Simulation summary

Task: estimate the MEAM (force field) result for TiV5 (space group C2/m).
Answer: mean atomic volume 14.4 Å3/atom

Q: What does DFT-HSE06 give for HfZr5P2As2 (space group Cm)?
A: The mean atomic volume is 19.9 Å3/atom.

Task: estimate the DFT-r2SCAN result for Cs2ThBr6 (space group Fm-3m).
Answer: mean atomic volume 40.3 Å3/atom

Q: What does PET-OMat-S+D3(BJ) (machine-learned potential) give for Mg6SeSTe4 (space group Cm)?
A: The mean atomic volume is 29.7 Å3/atom.

Q: What does vdW-DF-C09 give for Sn2TiS4Se2 (space group C2/m)?
A: The mean atomic volume is 22.6 Å3/atom.

Q: What does DFT-r2SCAN give for Ni5O8 (space group C2/m) (remark: not the ground state)?
A: The mean atomic volume is 9.3 Å3/atom.

Task: estimate the DFT-HSE06 result for Na3CuHg2Ge2S8 (space group C2).
Answer: mean atomic volume 23.8 Å3/atom

Task: estimate the DFT-PBEsol result for Y4P3Sb (space group Cmmm).
Answer: mean atomic volume 23.5 Å3/atom

Task: estimate the HSE06+D3 result for Bi2TeSeS (space group C2/m).
Answer: mean atomic volume 29.9 Å3/atom

Task: estimate the WC result for CuCd2InS4 (space group Fmm2).
Answer: mean atomic volume 22.7 Å3/atom

Q: What does MACE-MPA-0 (machine-learned potential) give for HfZrNi4Cu6 (space group Immm)?
A: The mean atomic volume is 13.4 Å3/atom.

Q: What does PET-OMat-S (machine-learned potential) give for dipalladium silicide (space group Fm-3m)?
A: The mean atomic volume is 15.6 Å3/atom.
Experiment gives Pd2Si (P-62m) a volume of 13.94 Å³/atom (diffraction).